Computed values

Crystal & Symmetry & Case & Functional & Result & experiment \\
\hline
MgCd4O5 & I4/mmm & - & DFT (PBEsol) & bulk modulus B0 146 GPa & - \\
BaAg2Sn2 & Fmmm, No. 69 & - & MS-PBEl & V/N 26.8 Å^3/atom & BaAg2Sn2 (I4/mmm): volume = 26.26 Å³/atom (diffraction) \\
Ni6SnSe2 & I4mm & (100) surface, 3.6 Å film & DFT (PBEsol) & surface energy γ 1.38 J/m² & - \\
Sn2TiTe3Se3 & P1, No. 1 & - & rev-vdW-DF2 & electronic density of states near the Fermi level (within about 0.4 eV) 0.608 states/eV per atom; ΔH_mix relative to Sn2TiSe6 (P-31m) and Sn2TiTe6 (P-31m) -2.263 meV per atom & - \\